Relaxed structures from a DFT study of interstitial Au in SrBi2Ta2O9 (Cmc21)

They can include metastable forms and reference structures, such as a clean host or a free molecule. Learned potentials proposed many of the starting structures, and made any amorphous part.

A periodic cell (AuBi16O72Sr8Ta16, atomic moments summing to 0.8 μB), relaxed in r2SCAN with forces of up to 0.25 eV/Å left:
113
Lattice="0 0 -11.1166 0 11.1055 -5.5583 12.5713 -2.7764 0" pbc="T T T"
O 10.465 8.376 -15.477
O 1.692 8.363 -15.405
O 6.274 8.408 -15.142
O 8.657 4.505 -14.152
O 0.053 6.633 -14.118
O 3.947 7.318 -14.118
Ta 10.504 4.174 -14.012
Ta 2.086 6.936 -14.001
Sr 0.047 9.742 -14.027
Bi 7.509 6.734 -13.611
Bi 4.999 9.507 -13.551
Bi 4.977 3.991 -13.506
O 10.488 2.727 -12.699
O 2.139 5.452 -12.729
O 11.093 5.483 -12.68
O 10.455 8.259 -12.697
O 1.745 2.722 -12.587
O 1.719 8.256 -12.614
O 6.265 8.196 -12.383
O 6.258 2.685 -12.298
O 6.259 5.447 -12.319
O 8.852 6.068 -11.773
O 3.952 9.326 -11.352
O 8.611 1.032 -11.32
O 3.962 3.765 -11.266
O 0.011 4.385 -11.275
Ta 10.607 6.878 -11.283
O 0.037 9.935 -11.332
Sr 12.564 -1.38 -11.206
Ta 10.461 1.367 -11.228
Ta 2.113 4.143 -11.207
Sr 0.036 6.888 -11.192
Ta 2.119 9.695 -11.225
Bi 7.51 -1.254 -10.767
Bi 4.973 1.513 -10.752
Bi 7.442 4.251 -10.775
Bi 4.991 7.112 -10.753
Au 8.247 7.515 -10.236
O 2.127 5.636 -9.951
O 2.075 0.063 -9.949
O 10.465 2.822 -9.917
O 10.901 5.563 -9.854
O 10.753 8.396 -9.916
O 10.855 0.03 -9.839
O 1.694 2.82 -9.823
O 1.703 8.378 -9.835
O 6.249 0.063 -9.578
O 6.161 8.533 -9.62
O 6.248 2.777 -9.512
O 6.19 5.565 -9.513
O 3.934 1.732 -8.558
O 12.558 -1.624 -8.491
O 8.599 -1.03 -8.54
O 8.613 4.502 -8.459
O 0.016 6.686 -8.498
O 3.941 7.334 -8.515
Ta 10.44 -1.375 -8.443
Ta 2.082 1.396 -8.44
Sr 12.557 1.388 -8.427
Ta 10.465 4.17 -8.446
Ta 2.097 6.947 -8.434
Sr -0.001 9.742 -8.43
Bi 7.454 1.256 -8.051
Bi 4.958 3.963 -7.971
Bi 4.996 9.528 -7.964
Bi 7.529 6.619 -7.727
O 2.11 -0.091 -7.174
O 2.14 5.455 -7.179
O 10.843 -0.046 -7.054
O 1.705 2.713 -7.059
O 10.504 2.715 -7.142
O 10.874 5.523 -7.074
O 10.404 8.273 -7.149
O 1.693 8.272 -7.047
O 6.183 -0.031 -6.827
O 6.259 2.672 -6.77
O 6.268 8.234 -6.752
O 6.139 5.37 -6.652
O 3.932 3.728 -5.754
O 12.559 7.201 -5.753
O 8.612 1.086 -5.71
Sr 0.011 1.377 -5.658
Ta 10.477 1.376 -5.661
Ta 2.086 4.147 -5.658
Sr 12.567 4.138 -5.662
O 0.026 4.394 -5.743
O 8.626 6.527 -5.696
Ta 10.494 6.926 -5.663
O 3.947 9.328 -5.718
Ta 2.104 9.695 -5.668
Bi 7.487 -0.974 -5.233
Bi 4.94 1.603 -5.187
Bi 7.491 4.248 -5.151
Bi 4.965 7.091 -5.165
O 2.107 0.067 -4.386
O 10.518 2.826 -4.369
O 2.171 5.615 -4.402
O 10.917 0.041 -4.294
O 1.693 2.808 -4.274
O 10.914 5.584 -4.295
O 6.237 2.879 -3.972
O 6.222 5.606 -3.968
O 6.205 0.175 -3.944
O 8.663 -0.908 -3.029
O 3.944 1.798 -2.966
Ta 10.487 -1.382 -2.904
Ta 2.096 1.395 -2.871
Sr 0.006 4.143 -2.852
O 0.039 1.184 -2.837
Bi 7.526 1.222 -2.384
O 2.159 -0.104 -1.62
O 10.869 -0.038 -1.501
O 6.271 -0.106 -1.21

A periodic cell (AuBi16O72Sr8Ta16, charge +3), relaxed in r2SCAN with forces of up to 0.14 eV/Å left:
113
Lattice="0 0 -11.1166 0 11.1055 -5.5583 12.5713 -2.7764 0" pbc="T T T"
O 10.469 8.4 -15.475
O 1.729 8.413 -15.388
O 6.327 8.391 -15.129
O 8.62 4.56 -14.138
O 0.01 6.731 -14.061
Ta 10.472 4.202 -13.986
Ta 2.094 6.978 -14.041
Sr 12.554 6.976 -14.004
O 3.956 7.334 -14.024
Bi 7.67 6.743 -13.842
Bi 4.967 3.946 -13.504
Bi 5.077 9.553 -13.528
O 10.44 2.739 -12.703
O 2.123 5.496 -12.72
O 10.473 8.286 -12.696
O 1.639 2.725 -12.598
O 10.894 5.544 -12.619
O 1.738 8.256 -12.574
O 6.418 5.569 -12.356
O 6.549 8.335 -12.442
O 6.297 2.742 -12.286
O 8.589 1.05 -11.288
O 12.549 1.644 -11.296
O 3.906 3.793 -11.346
O 8.677 6.492 -11.281
O 3.919 9.326 -11.332
Ta 2.009 9.846 -11.255
O 0.041 10.002 -11.269
Sr 12.522 -1.395 -11.185
Ta 10.454 1.383 -11.214
Ta 2.036 4.127 -11.246
Sr 12.52 4.159 -11.221
Ta 10.451 6.944 -11.212
Au 6.347 7.022 -10.958
Bi 3.638 7.171 -10.951
Bi 7.546 -1.172 -10.753
Bi 4.995 1.561 -10.729
Bi 7.631 4.133 -10.719
O 2.154 0.124 -9.973
O 2.075 5.641 -9.967
O 10.47 2.86 -9.93
O 1.765 8.344 -9.916
O 10.456 8.413 -9.924
O 10.854 0.056 -9.831
O 1.665 2.849 -9.827
O 10.906 5.609 -9.822
O 6.395 5.585 -9.583
O 6.234 0.074 -9.533
O 6.31 2.831 -9.523
O 6.542 8.425 -9.548
O 3.87 7.309 -8.743
O 8.601 -1.002 -8.564
O 0.003 1.172 -8.501
Ta 2.078 1.456 -8.454
O 3.937 1.834 -8.544
O 8.603 4.45 -8.518
O 0.03 6.717 -8.515
Ta 10.443 -1.356 -8.431
Sr 12.528 1.396 -8.41
Ta 10.452 4.201 -8.442
Sr 12.552 6.981 -8.403
Ta 1.99 6.946 -8.333
Bi 7.514 1.247 -7.993
Bi 5.075 9.517 -8.005
Bi 4.965 3.988 -7.93
Bi 7.611 6.749 -7.868
O 2.133 -0.085 -7.229
O 2.142 5.459 -7.172
O 10.522 2.74 -7.15
O 10.857 5.529 -7.061
O 10.449 8.281 -7.149
O 10.823 -0.018 -7.049
O 1.695 2.726 -7.036
O 1.693 8.289 -7.033
O 6.263 -0.042 -6.75
O 6.266 2.686 -6.759
O 6.263 5.452 -6.763
O 6.3 8.207 -6.786
O 3.945 3.784 -5.803
O 3.958 9.343 -5.834
O 8.6 1.118 -5.72
Ta 10.469 1.419 -5.655
O 0.018 4.409 -5.728
O 8.618 6.575 -5.712
Ta 10.479 6.945 -5.65
Ta 2.124 9.758 -5.653
O 0.014 9.971 -5.725
Sr 12.511 -1.33 -5.637
Ta 2.088 4.14 -5.632
Sr 12.53 4.175 -5.603
Bi 7.669 -1.047 -5.18
Bi 5.027 1.545 -5.204
Bi 7.515 4.246 -5.225
Bi 5.031 7.107 -5.202
O 2.157 0.136 -4.403
O 10.503 2.869 -4.363
O 2.129 5.649 -4.4
O 10.852 0.068 -4.284
O 1.703 2.844 -4.253
O 10.877 5.617 -4.271
O 6.276 0.107 -3.983
O 6.264 2.868 -3.985
O 6.295 5.64 -4.034
O 8.628 -0.924 -2.964
O -0.001 1.168 -2.958
Ta 10.467 -1.354 -2.874
Ta 2.086 1.425 -2.859
Sr 12.532 1.425 -2.867
O 3.933 1.879 -2.894
Bi 7.534 1.226 -2.394
O 2.112 -0.087 -1.647
O 10.86 -0.024 -1.488
O 6.242 -0.078 -1.218

A periodic cell (AuBi16O72Sr8Ta16, charge +2, atomic moments summing to 0.9 μB), relaxed in r2SCAN with forces of up to 0.19 eV/Å left:
113
Lattice="0 0 -11.1166 0 11.1055 -5.5583 12.5713 -2.7764 0" pbc="T T T"
O 10.43 8.42 -15.526
O 1.716 8.385 -15.397
O 6.327 8.425 -15.128
O 8.647 4.549 -14.155
O 0.009 6.718 -14.073
O 3.973 7.319 -14.124
Ta 10.496 4.182 -14.001
Ta 2.129 6.968 -14
Sr 0.017 9.725 -13.996
Bi 7.57 6.727 -13.564
Bi 5.099 9.6 -13.633
O 10.442 2.691 -12.737
O 2.114 5.486 -12.727
O 10.449 8.244 -12.744
O 1.566 2.719 -12.645
O 10.887 5.497 -12.618
O 1.741 8.288 -12.61
O 6.419 5.308 -12.455
O 6.243 2.575 -12.425
O 6.301 8.245 -12.38
O 3.763 3.471 -11.558
O 8.591 1.024 -11.264
O 12.57 1.647 -11.311
O 8.653 6.485 -11.35
O 3.967 9.427 -11.255
O -0.001 9.952 -11.306
Sr 12.548 -1.422 -11.194
Ta 10.421 1.372 -11.219
Ta 1.942 4.159 -11.249
Ta 10.495 6.943 -11.228
Sr 0.007 6.962 -11.213
Ta 2.055 9.739 -11.224
Bi 5.107 1.407 -10.879
Bi 7.813 4.386 -10.798
Bi 4.945 7.487 -10.792
Bi 7.622 -1.252 -10.738
Au 4.888 4.661 -10.43
O 10.488 2.867 -9.97
O 2.119 5.61 -9.953
O 10.425 8.411 -9.976
O 2.112 0.082 -9.944
O 1.706 8.375 -9.857
O 10.89 0.064 -9.845
O 1.669 2.828 -9.828
O 10.901 5.609 -9.844
O 6.233 2.907 -9.69
O 6.44 5.742 -9.694
O 6.316 0.049 -9.54
O 6.312 8.518 -9.542
O 8.659 4.56 -8.589
O 3.953 7.406 -8.591
O 12.553 -1.636 -8.509
O 8.641 -0.954 -8.54
O 0.034 6.702 -8.506
Ta 10.501 -1.371 -8.441
Ta 2.113 1.417 -8.446
Sr 12.569 1.401 -8.41
O 3.953 1.757 -8.435
Ta 10.51 4.184 -8.444
Ta 2.115 6.961 -8.438
Sr 0.019 9.723 -8.41
Bi 7.591 1.173 -7.951
Bi 7.557 6.758 -7.905
Bi 5.044 9.569 -7.914
Bi 4.899 3.854 -7.675
O 2.085 -0.073 -7.172
O 10.463 2.69 -7.193
O 2.197 5.47 -7.179
O 10.451 8.241 -7.187
O 10.885 -0.046 -7.055
O 1.695 2.741 -7.056
O 10.884 5.495 -7.056
O 1.727 8.28 -7.051
O 6.314 -0.114 -6.772
O 6.27 5.44 -6.769
O 6.311 8.232 -6.757
O 6.332 2.621 -6.709
O 8.624 1.004 -5.793
O 0.016 4.433 -5.756
O 8.622 6.552 -5.807
Sr -0.001 1.384 -5.653
Ta 10.477 1.384 -5.672
O 3.938 3.739 -5.671
Ta 10.486 6.932 -5.664
O 12.564 7.178 -5.731
O 3.974 9.382 -5.748
Ta 2.118 9.718 -5.658
Ta 2.051 4.162 -5.643
Sr 0.014 6.963 -5.631
Bi 7.642 -1.2 -5.156
Bi 5.063 1.441 -5.172
Bi 7.592 4.32 -5.213
Bi 5.038 7.099 -5.185
O 2.056 0.084 -4.39
O 10.486 2.849 -4.401
O 2.11 5.636 -4.391
O 10.873 0.057 -4.297
O 1.659 2.833 -4.275
O 10.87 5.611 -4.283
O 6.344 0.114 -3.978
O 6.35 2.837 -4.024
O 6.299 5.635 -4.043
O 12.535 -1.653 -2.987
O 8.634 -1.004 -3.018
O 3.926 1.746 -3.026
Ta 10.493 -1.381 -2.883
Ta 2.08 1.415 -2.882
Sr 12.53 1.422 -2.894
Bi 5.088 3.946 -2.573
Bi 7.59 1.234 -2.433
O 2.098 -0.068 -1.612
O 10.851 -0.045 -1.493
O 6.342 -0.109 -1.184

A periodic cell (AuBi16O72Sr8Ta16, charge +5), relaxed in r2SCAN with forces of up to 0.19 eV/Å left:
113
Lattice="0 0 -11.1166 0 11.1055 -5.5583 12.5713 -2.7764 0" pbc="T T T"
O 10.452 8.397 -15.499
O 1.734 8.402 -15.403
O 6.342 8.403 -15.057
O 8.636 4.568 -14.111
O 0.003 6.703 -14.107
Ta 10.518 4.173 -14.002
Ta 2.111 6.976 -14.038
Sr 12.565 6.966 -14.014
O 3.975 7.346 -14.016
Bi 7.808 6.618 -13.808
Bi 4.947 4.004 -13.49
Bi 5.126 9.557 -13.516
O 10.439 2.723 -12.715
O 2.123 5.492 -12.728
O 10.49 8.259 -12.724
O 1.625 2.716 -12.616
O 10.94 5.515 -12.649
O 1.731 8.245 -12.594
O 6.395 5.673 -12.37
O 6.277 2.792 -12.282
O 6.785 8.583 -12.256
O 8.718 6.418 -11.393
O 8.55 1.094 -11.259
O 12.53 1.603 -11.326
O 3.9 3.782 -11.348
Ta 2.023 4.115 -11.253
O 3.934 9.279 -11.334
Ta 2.036 9.815 -11.263
O 0.057 9.955 -11.272
Sr 12.503 -1.387 -11.201
Ta 10.432 1.376 -11.216
Sr 12.533 4.136 -11.216
Ta 10.49 6.91 -11.236
Au 6.448 7.122 -10.964
Bi 3.687 7.129 -10.906
Bi 7.557 -1.164 -10.673
Bi 4.958 1.602 -10.685
Bi 7.642 4.176 -10.703
O 2.147 0.114 -9.968
O 2.052 5.625 -9.974
O 10.478 8.37 -9.957
O 10.844 0.037 -9.858
O 10.474 2.84 -9.928
O 1.79 8.305 -9.926
O 1.665 2.833 -9.844
O 10.895 5.574 -9.839
O 6.368 5.625 -9.652
O 6.65 8.502 -9.583
O 6.218 0.09 -9.461
O 6.314 2.849 -9.5
O 3.885 7.263 -8.724
O 8.611 -0.96 -8.559
O 0.008 1.161 -8.521
Ta 2.065 1.451 -8.453
O 3.93 1.857 -8.547
O 8.59 4.472 -8.537
O 0.016 6.707 -8.482
Ta 10.449 -1.368 -8.437
Sr 12.527 1.389 -8.448
Ta 10.443 4.183 -8.44
Sr 12.558 6.943 -8.43
Ta 1.996 6.932 -8.332
Bi 7.51 1.302 -8.027
Bi 4.962 4.014 -7.937
Bi 7.635 6.743 -7.804
Bi 5.015 9.567 -7.824
O 2.144 -0.085 -7.218
O 10.414 2.695 -7.153
O 2.132 5.441 -7.171
O 10.389 8.267 -7.187
O 10.874 -0.038 -7.072
O 10.847 5.513 -7.071
O 1.682 2.73 -7.044
O 1.718 8.29 -7.044
O 6.27 5.443 -6.751
O 6.254 0.023 -6.699
O 6.254 2.705 -6.746
O 6.313 8.216 -6.747
O 3.94 3.787 -5.778
O 3.967 9.383 -5.815
O 0.007 9.97 -5.754
Sr 12.539 -1.389 -5.676
O 8.621 0.831 -5.688
Ta 10.541 1.374 -5.665
O 12.553 1.659 -5.746
O 8.611 6.56 -5.738
Ta 10.484 6.945 -5.668
Ta 2.078 4.141 -5.635
Sr 12.54 4.191 -5.62
Ta 2.103 9.762 -5.65
Bi 4.914 1.66 -5.169
Bi 7.507 4.222 -5.245
Bi 7.442 -0.886 -5.107
Bi 5.069 7.09 -5.133
O 2.149 0.112 -4.4
O 10.438 2.823 -4.378
O 2.13 5.633 -4.399
O 10.943 0.037 -4.309
O 1.66 2.823 -4.281
O 10.861 5.607 -4.294
O 6.238 2.903 -3.971
O 6.347 5.633 -4.027
O 6.146 0.19 -3.904
O 8.631 -0.918 -3.274
O 12.537 -1.637 -2.943
Ta 10.504 -1.384 -2.93
Ta 2.079 1.418 -2.872
Sr 12.533 1.413 -2.854
O 3.907 1.932 -2.929
Bi 7.485 1.317 -2.317
O 2.132 -0.083 -1.652
O 10.74 -0.051 -1.524
O 6.239 -0.053 -1.163

A periodic cell (AuBi16O72Sr8Ta16, charge +5, atomic moments summing to 1.7 μB), relaxed in r2SCAN with forces of up to 0.13 eV/Å left:
113
Lattice="0 0 -11.1166 0 11.1055 -5.5583 12.5713 -2.7764 0" pbc="T T T"
O 10.435 8.412 -15.506
O 1.738 8.413 -15.406
O 6.342 8.394 -15.091
O 8.616 4.557 -14.103
O 0.005 6.735 -14.101
Ta 10.488 4.196 -13.99
Ta 2.095 6.979 -14.045
Sr 12.562 6.973 -14.011
O 3.97 7.33 -14.043
Bi 7.748 6.671 -13.786
Bi 4.939 3.945 -13.49
Bi 5.105 9.549 -13.51
O 10.444 2.739 -12.711
O 2.116 5.507 -12.722
O 10.486 8.274 -12.725
O 1.629 2.736 -12.612
O 10.923 5.537 -12.642
O 1.748 8.256 -12.59
O 6.641 8.405 -12.351
O 6.296 2.766 -12.272
O 6.391 5.607 -12.335
O 3.902 3.786 -11.35
O 8.698 6.454 -11.384
O 8.565 1.082 -11.276
O 12.534 1.635 -11.297
O 3.929 9.316 -11.333
Ta 2.023 9.842 -11.263
O 0.048 9.986 -11.274
Sr 12.516 -1.374 -11.197
Ta 10.441 1.388 -11.214
Ta 2.03 4.128 -11.248
Sr 12.528 4.158 -11.226
Ta 10.471 6.94 -11.231
Au 6.401 7.048 -10.935
Bi 3.644 7.162 -10.937
Bi 7.566 -1.175 -10.696
Bi 4.979 1.571 -10.703
Bi 7.632 4.118 -10.737
O 2.147 0.119 -9.973
O 2.066 5.641 -9.97
O 10.443 8.412 -9.958
O 10.429 2.874 -9.931
O 1.783 8.323 -9.932
O 10.842 0.059 -9.843
O 1.668 2.846 -9.838
O 10.907 5.609 -9.84
O 6.402 5.605 -9.581
O 6.233 0.084 -9.496
O 6.317 2.842 -9.51
O 6.657 8.39 -9.522
O 3.88 7.291 -8.737
O 8.6 -0.976 -8.558
O -0.001 1.172 -8.523
Ta 2.063 1.455 -8.458
O 3.934 1.837 -8.543
O 8.608 4.581 -8.499
O 0.017 6.719 -8.506
Ta 10.448 -1.353 -8.436
Sr 12.529 1.397 -8.434
Ta 10.477 4.214 -8.444
Sr 12.569 6.976 -8.432
Ta 2.004 6.942 -8.332
Bi 7.516 1.261 -8.008
Bi 4.925 3.949 -7.912
Bi 5.051 9.542 -7.89
Bi 7.56 6.659 -7.808
O 2.132 -0.077 -7.226
O 10.457 2.733 -7.161
O 2.142 5.456 -7.171
O 10.439 8.282 -7.187
O 10.84 -0.021 -7.063
O 10.88 5.532 -7.073
O 1.683 2.734 -7.049
O 1.702 8.3 -7.045
O 6.317 8.179 -6.774
O 6.279 -0.033 -6.731
O 6.253 2.669 -6.742
O 6.234 5.405 -6.725
O 3.937 3.757 -5.789
O 8.616 6.578 -5.839
O 3.975 9.381 -5.844
Sr 12.521 -1.351 -5.66
O 8.612 0.998 -5.685
Ta 10.518 1.415 -5.662
O 12.569 1.655 -5.742
Ta 10.519 6.966 -5.675
O 12.568 7.202 -5.735
Ta 2.128 9.764 -5.657
Ta 2.082 4.14 -5.635
Sr 12.539 4.191 -5.609
Bi 4.973 1.554 -5.181
Bi 7.499 4.185 -5.204
Bi 7.619 -0.957 -5.148
Bi 5.041 7.073 -5.108
O 2.152 0.127 -4.399
O 10.469 2.864 -4.378
O 2.137 5.642 -4.403
O 10.891 0.067 -4.3
O 1.678 2.84 -4.268
O 10.826 5.628 -4.292
O 6.219 0.103 -3.954
O 6.246 2.85 -3.969
O 6.328 5.622 -4.013
O 8.632 -0.898 -3.089
O 12.555 -1.609 -2.964
Ta 10.491 -1.356 -2.903
Ta 2.074 1.429 -2.866
Sr 12.531 1.429 -2.858
O 3.922 1.894 -2.907
Bi 7.515 1.25 -2.361
O 2.105 -0.076 -1.647
O 10.807 -0.026 -1.502
O 6.24 -0.075 -1.188

A periodic cell (AuBi16O72Sr8Ta16, charge +2, atomic moments summing to 0.9 μB), relaxed in r2SCAN with forces of up to 0.30 eV/Å left:
113
Lattice="0 0 -11.1166 0 11.1055 -5.5583 12.5713 -2.7764 0" pbc="T T T"
O 10.462 8.394 -15.497
O 1.719 8.38 -15.404
O 6.304 8.381 -15.141
O 8.645 4.492 -14.127
O 0.043 6.674 -14.094
O 3.95 7.316 -14.14
Ta 10.498 4.179 -13.988
Ta 2.094 6.942 -13.995
Sr 0.045 9.733 -14.015
Bi 7.51 6.683 -13.68
Bi 4.956 3.985 -13.504
Bi 5.058 9.477 -13.536
O 10.484 2.702 -12.713
O 2.144 5.457 -12.731
O 10.467 8.255 -12.713
O 1.703 2.714 -12.605
O 11.01 5.49 -12.641
O 1.713 8.268 -12.606
O 6.313 5.353 -12.391
O 6.219 8.053 -12.416
O 6.236 2.657 -12.275
O 8.826 6.244 -11.541
O 8.614 1.028 -11.289
O 3.951 3.748 -11.293
O 0.009 4.392 -11.27
O 3.964 9.276 -11.32
O 0.02 9.967 -11.304
Sr 0.004 1.394 -11.184
Ta 10.474 1.38 -11.205
Ta 2.103 4.139 -11.209
Sr 0.031 6.893 -11.194
Ta 10.648 6.928 -11.244
Ta 2.142 9.697 -11.219
Bi 7.433 4.182 -10.834
Bi 7.559 -1.239 -10.736
Bi 4.939 1.485 -10.727
Bi 4.795 7.089 -10.726
Au 7.702 7.492 -10.454
O 2.146 5.638 -9.962
O 2.116 0.073 -9.949
O 10.456 2.849 -9.927
O 10.478 8.375 -9.942
O 10.872 0.041 -9.829
O 1.704 2.821 -9.821
O 10.914 5.595 -9.823
O 1.689 8.381 -9.841
O 6.158 8.516 -9.674
O 6.25 0.058 -9.552
O 6.218 5.576 -9.607
O 6.249 2.781 -9.526
O 8.61 -1.015 -8.561
O 3.934 7.337 -8.578
O 0.002 1.151 -8.494
O 3.944 1.762 -8.54
O 0.024 6.684 -8.504
Ta 10.454 -1.372 -8.436
Ta 2.087 1.396 -8.427
Sr 12.57 1.385 -8.423
Ta 10.474 4.189 -8.439
O 8.622 4.545 -8.414
Ta 2.07 6.946 -8.429
Sr 0.019 9.732 -8.398
Bi 7.48 1.259 -8.07
Bi 4.986 3.954 -7.977
Bi 5.047 9.527 -7.902
Bi 7.64 6.602 -7.726
O 2.125 -0.098 -7.168
O 10.502 2.707 -7.161
O 2.14 5.456 -7.178
O 10.417 8.249 -7.169
O 10.904 5.51 -7.054
O 10.833 -0.048 -7.045
O 1.713 2.716 -7.044
O 1.711 8.274 -7.045
O 6.288 -0.081 -6.799
O 6.269 2.661 -6.768
O 6.316 8.191 -6.77
O 6.235 5.383 -6.704
O 3.962 3.753 -5.753
O 3.974 9.362 -5.787
O 8.617 1.126 -5.692
Ta 10.537 1.407 -5.66
Ta 2.116 4.152 -5.655
O 0.014 4.387 -5.739
O 8.639 6.511 -5.74
O 12.568 7.193 -5.73
Ta 2.12 9.706 -5.66
Sr 0.009 1.411 -5.643
Sr 0.017 6.928 -5.635
Ta 10.527 6.929 -5.648
Bi 7.658 -0.806 -5.203
Bi 4.945 1.591 -5.163
Bi 7.507 4.187 -5.168
Bi 4.988 7.073 -5.184
O 2.116 0.068 -4.394
O 10.532 2.848 -4.375
O 2.138 5.623 -4.402
O 10.87 0.038 -4.294
O 1.703 2.822 -4.273
O 10.892 5.597 -4.274
O 6.263 0.187 -3.955
O 6.236 2.875 -3.959
O 6.235 5.601 -4.019
O 12.559 -1.625 -2.951
O 8.637 -0.926 -3.007
O 3.94 1.758 -2.979
Ta 10.477 -1.37 -2.871
Ta 2.088 1.397 -2.878
Sr 0.003 4.165 -2.849
Bi 7.542 1.24 -2.333
O 2.101 -0.09 -1.619
O 10.869 -0.053 -1.486
O 6.28 -0.107 -1.185
